Computed values

Ca2SnS2Se2 (I4/mmm) | PBEsol+SOC | calculated band gap: 0.00 eV
Pb2HfTiO6 (P4/mmm), 33% unlike-species pairs, P4/mmm ordering | DD-RSH-CAM | calculated band gap: 3.55 eV
WLi6 (Fm-3m) | optB88-vdW | calculated band gap: 0.00 eV
AgSbTe (Pnma) | DFT (LDA) | calculated band gap: 0.00 eV
ZrSnS2Se2 (P3m1) | HSE06@PBE | calculated band gap: 1.33 eV
AlGa (R-3m), biaxial ε_∥ = -1.5%, (0001) plane | GW (G0W0@PBE) | calculated band gap: 0.00 eV
Li2MnGeSe4 (I-42m), spins up-up-down | r²SCAN50 | calculated band gap: 5.00 eV
TiFe3PtNi (Amm2) | LAK (remark: doubtful) | calculated band gap: 0.00 eV
Rb2SiH6 (Fm-3m) | hybrid DFT (HSE06) | calculated band gap: 3.16 eV
SrTiO3 (strontium titanium oxide) (P4mm) | GW (G0W0@PBE) | calculated band gap: 3.36 eV [lab value: SrTiO3 (perovskite): band gap = 3.2 eV (approximate value)]
LuScNb2Si2 (Ima2) | OFR2 | calculated band gap: 0.00 eV
Pb2HgO2Cl2 (C2/m) | DSH | calculated band gap: 3.74 eV
CdSiO3 (P21/c), +1% uniaxial strain along [010] | HSEsol | calculated band gap: 4.29 eV [lab value: unstrained CdSiO3 (P21/c): band gap = 5.1 eV (powder, 10 K, synchrotron UV-VUV luminescence excitation edge)]
DyOF (R-3m) | HISS | calculated band gap: 0.00 eV
TaNb3P8 (P1), +2.4% biaxial strain in the (001) plane | hybrid DFT (HSE06) | calculated band gap: 0.00 eV
SrAl2S4 (I422) | AM05 | calculated band gap: 3.87 eV
Pt2NiAgCu8 (P2/m) | hybrid DFT (HSE06) | calculated band gap: 0.00 eV
TaCoSe5 (Cmcm), in the TaCoTe5 lattice | HSE03 | calculated band gap: 0.00 eV
ErPtSb (F-43m) | DFT (r2SCAN) | calculated band gap: 0.00 eV
CrRh3 (Pm-3m), biaxial ε_∥ = -1%, (001) plane | DFT-PBEsol | calculated band gap: 0.00 eV
NaCaIrH6 (P4/nmm), -0.8% biaxial strain in the (001) plane | DFT-PBEsol | calculated band gap: 3.31 eV
SbPbF7 (P-1), at 1 GPa | r²SCAN+rVV10 | calculated band gap: 4.52 eV
Rb2K2Zn2SiGe (Cm), 50% unlike-species pairs, Cm ordering | hybrid DFT (HSE06) | calculated band gap: 0.82 eV
K2Sc2As2O (I4/mmm) | hybrid DFT (HSE06) | calculated band gap: 0.60 eV